DFT-r2SCAN gives trigonal barium disilicide (+1.5% biaxial strain in (10-10), no Poisson relaxation) a density of states within about 0.2 eV of the Fermi level of 0.264 states/eV per atom, a mean Fermi velocity of 5.554 10⁵ m/s, an energy relative to the unstrained cell of 4.133 meV/atom and a mean in-plane stress, positive in tension of 1.775 GPa.
SCAN gives HfRh2Co (space group P4/mmm) a density of states within about 0.2 eV of the Fermi level of 0.571 states/eV per atom, a mean Fermi velocity of 4.252 10⁵ m/s, a spin polarisation near the Fermi level of -31.70 % and a largest spin moment on one atom of 2.049 μB.
DFT (LDA) predicts that ordered SrZnGe0.5Sn0.5 (space group P-6m2) (fixed Ba2Zn2GeSn cell) (remark: doubtful) has a density of states within about 0.2 eV of the Fermi level of 0.292 states/eV per atom.
DFT-PBEsol gives TiIrPtNi (space group Pmmm) a density of states within about 0.2 eV of the Fermi level of 0.772 states/eV per atom, a mean Fermi velocity of 2.836 10⁵ m/s, a shear modulus (Hill average) of 140.1 GPa, a Young's modulus (Hill average) of 357.8 GPa, a Poisson's ratio (Hill average) of 0.278 and a longitudinal speed of sound in a polycrystal of 5.458 km/s.
DFT-PBEsol predicts that Zn2NI (space group P6_3/mmc) (at 0.5 gigapascals) has a density of states within about 0.2 eV of the Fermi level of 0.150 states/eV per atom.
r2SCAN+SOC gives Ti2MoAl2 (space group C2/m) a density of states within about 0.2 eV of the Fermi level of 0.656 states/eV per atom.
DFT-HSE06 gives ScZrN2 (space group P4/mmm) a density of states within about 0.2 eV of the Fermi level of 0.184 states/eV per atom and a mean Fermi velocity of 10.47 10⁵ m/s.
DFT-PBEsol predicts that ordered Ti0.5Hf0.5VN2 (space group P3m1) has a density of states within about 0.2 eV of the Fermi level of 0.539 states/eV per atom, a shear modulus (Hill average) of 70.02 GPa, a Young's modulus (Hill average) of 191.5 GPa, an elastic constant C11 of 324.1 GPa, an elastic constant C12 of 276.1 GPa and an elastic constant C13 of 108.4 GPa.
DFT-HSE06 predicts that Ti4CO (space group P2/m) (fixed Zr4CO cell) has a density of states within about 0.2 eV of the Fermi level of 0.609 states/eV per atom.
TM gives Ti3Ir2PdAl3 (space group P-62m) a density of states within about 0.2 eV of the Fermi level of 0.366 states/eV per atom.
r2SCAN+SOC gives In3Al2P4Sb (space group R3m) a density of states within about 0.2 eV of the Fermi level of 0.038 states/eV per atom.
DFT-PBEsol gives Ca3Ag2Ga (space group P4/mmm) a density of states within about 0.2 eV of the Fermi level of 0.609 states/eV per atom, a Drude plasma energy (mean over directions) of 5.155 eV, a Drude plasma energy (in the basal plane) of 5.500 eV, a Drude plasma energy (along c) of 4.387 eV, a resistivity times mean free path, ρλ (mean over directions) of 13.02 10⁻¹⁶ Ω m² and a resistivity times mean free path, ρλ (in the basal plane) of 11.48 10⁻¹⁶ Ω m².
r2SCAN+rVV10 predicts that Fe2Co3Pt (space group P4mm) has a density of states within about 0.2 eV of the Fermi level of 0.639 states/eV per atom, a spin polarisation near the Fermi level of -62.09 % and a largest spin moment on one atom of 3.123 μB.
DFT-HSE06 gives AuF (space group I4/mmm) a density of states within about 0.2 eV of the Fermi level of 0.763 states/eV per atom and a mean Fermi velocity of 1.731 10⁵ m/s.
WC+SOC gives α-yttrium dicarbide ((001)-plane biaxial strain: -1%) a density of states within about 0.2 eV of the Fermi level of 0.260 states/eV per atom and a mean Fermi velocity of 9.188 10⁵ m/s.
In the lab, GdB6 (Pm-3m) shows an ordered moment of 6.9 μB (for Gd, by neutron diffraction). DFT-HSE06 predicts that gadolinium hexaboride (GdB6) (space group Pm-3m) has a density of states within about 0.2 eV of the Fermi level of 0.104 states/eV per atom, a spin polarisation near the Fermi level of -0.89 % and a largest spin moment on one atom of 7.054 μB.
DFT-r2SCAN predicts that ordered Ge0.25Sn0.625Si0.125 (space group Cmm2) (+3% biaxial strain in (001), no Poisson relaxation) has a density of states within about 0.2 eV of the Fermi level of 0.096 states/eV per atom, an energy relative to the unstrained cell of 18.73 meV/atom and a mean in-plane stress, positive in tension of 2.969 GPa.
DFT-r2SCAN gives BaAu2BAs (space group I4mm) a density of states within about 0.2 eV of the Fermi level of 0.282 states/eV per atom, a Drude plasma energy (mean over directions) of 2.749 eV, a Drude plasma energy (in the basal plane) of 3.291 eV, a Drude plasma energy (along c) of 1.002 eV, a resistivity times mean free path, ρλ (mean over directions) of 35.03 10⁻¹⁶ Ω m² and a resistivity times mean free path, ρλ (in the basal plane) of 25.79 10⁻¹⁶ Ω m².
DFT-HSE06 predicts that Mo2Ru3Ni (space group P-6m2) has a density of states within about 0.2 eV of the Fermi level of 0.587 states/eV per atom, a spin polarisation near the Fermi level of 1.36 % and a largest spin moment on one atom of 0.966 μB.
r2SCAN+SOC gives ordered In0.5Ga0.5 (space group P-6m2) a density of states within about 0.2 eV of the Fermi level of 0.429 states/eV per atom and a mean Fermi velocity of 14.42 10⁵ m/s.
vdW-DF-cx gives Pd2Cu2Sn (space group I4mm) (fixed Au2Cu2Sn cell) (remark: doubtful: it relaxed to a cell whose proportions differ from the given one's by over 8%) a density of states within about 0.2 eV of the Fermi level of 0.347 states/eV per atom.
DFT (LDA) gives Ca4SnAs (space group P4/mmm) a density of states within about 0.2 eV of the Fermi level of 0.511 states/eV per atom.
DFT-PBEsol predicts that MgYScNi2 (space group I-4m2) has a density of states within about 0.2 eV of the Fermi level of 0.846 states/eV per atom, a shear modulus (Hill average) of 11.11 GPa, a Young's modulus (Hill average) of 31.92 GPa, an elastic constant C11 of 100.6 GPa, an elastic constant C12 of 77.34 GPa and an elastic constant C13 of 65.74 GPa.
vdW-DF-cx+SOC predicts that MnCo7 (space group Fm-3m) has a density of states within about 0.2 eV of the Fermi level of 1.447 states/eV per atom, a largest spin moment on one atom of 2.578 μB and a largest orbital moment on one atom, in size of 0.078 μB.
HSE06+D3(BJ) gives AgGeSeS2 (space group C2/m) (+1.5% biaxial strain in the (001) plane) a density of states within about 0.2 eV of the Fermi level of 0.406 states/eV per atom, an energy relative to the unstrained cell of 1.813 meV/atom and a mean in-plane stress, positive in tension of 0.901 GPa.
DFT-HSE06 gives ordered Ba0.5Ca0.5Ag2Si2 (space group Cmmm) a density of states within about 0.2 eV of the Fermi level of 0.254 states/eV per atom, a shear modulus (Hill average) of 42.89 GPa, a Young's modulus (Hill average) of 107.4 GPa, a Poisson's ratio (Hill average) of 0.252, a longitudinal speed of sound in a polycrystal of 4.717 km/s and a transverse speed of sound in a polycrystal of 2.716 km/s.
AM05 gives Co2Ni2GeTi (space group P4mm) a density of states within about 0.2 eV of the Fermi level of 1.090 states/eV per atom.
optB86b-vdW+SOC gives VSnS2Se2 (space group P-3m1) a density of states within about 0.2 eV of the Fermi level of 0.333 states/eV per atom, a largest spin moment on one atom of 1.209 μB and a largest orbital moment on one atom, in size of 0.014 μB.
DFT-PBEsol predicts that Sc6Ga2N (space group Fm-3m) has a density of states within about 0.2 eV of the Fermi level of 0.808 states/eV per atom, a shear modulus (Hill average) of 58.74 GPa, a Young's modulus (Hill average) of 143.4 GPa, an elastic constant C11 of 148.5 GPa, an elastic constant C12 of 54.09 GPa and an elastic constant C44 of 67.97 GPa.
r2SCAN+rVV10 predicts that KCsAl2Si2 (space group P4mm) has a density of states within about 0.2 eV of the Fermi level of 0.104 states/eV per atom.
DFT-PBEsol predicts that BePbGe2P4 (space group I-4) (fixed BeCdGe2P4 cell) has a density of states within about 0.2 eV of the Fermi level of 0.477 states/eV per atom.
DFT-PBEsol gives Mn4HgSeTe4 (space group I-4) (remark: not the ground state) a density of states within about 0.2 eV of the Fermi level of 0.435 states/eV per atom, a spin polarisation near the Fermi level of -58.62 % and a largest spin moment on one atom of 4.297 μB.